[LAK] 2H-barium manganite (space group P63/mmc, #194): net spin moment = 0.6 μB per atom
[LDA] monoclinic Pd2Ni5(100) surface (space group C2/m, #12), 12.5 Å film: net spin moment = 0.5 μB per atom
[r2SCAN+rVV10] 1T-chromium ditelluride: net spin moment = 0.8 μB per atom; vs experimental value: saturation moment per atom = 0.5667 μB
[PBE] tetragonal Fe2CoNi (space group P4/mmm, #123): net spin moment = 1.9 μB per atom
[WC] beta-cobalt(111) surface, 18.0 Å film: net spin moment = 1.6 μB per atom
[PW91] orthorhombic Co6Fe4NiPt (space group Fmm2, #42): net spin moment = 1.8 μB per atom
[PBEsol] Fe3Ni2 (space group C2/m), (110) surface, 3.7 Å film: net spin moment = 1.9 μB per atom
[PBEsol] Mg2Ir5CoB2 (space group P4/mbm): net spin moment = 0.2 μB per atom
[RPBE] NaFeO2 (space group R-3m), (11-20) surface, 4.3 Å film: net spin moment = 0.8 μB per atom
[PBEsol] L12-ordered Fe3Pt(111) surface, 6.4 Å film: net spin moment = 2.2 μB per atom
[PBE] D019 WCo3(0001) surface (space group P63/mmc, #194), 4.1 Å film: net spin moment = 0.5 μB per atom
[PBEsol] full-Heusler VMn2Al (remark: doubtful): net spin moment = 0.5 μB per atom; vs experimental value: saturation moment per atom = 0.475 μB (4.2 K, magnetisation)
[PBEsol] tetragonal TiCrN2(110) surface (space group P4/mmm, #123), 4.2 Å film: net spin moment = 0.5 μB per atom
[PBE] rutile MoO2 (space group P42/mnm), (100) surface, 4.6 Å film: net spin moment = 0.4 μB per atom
[r2SCAN] rhombohedral NaCoOTe(11-20) surface (space group R3m, #160), 4.9 Å film (remark: doubtful: the cells may differ in a second way, such as a distortion that only some of them made, so their differences needn't come from the stated change): net spin moment = 0.7 μB per atom
[PBEsol] Ta2CrWN4 (space group Pm): net spin moment = 0.2 μB per atom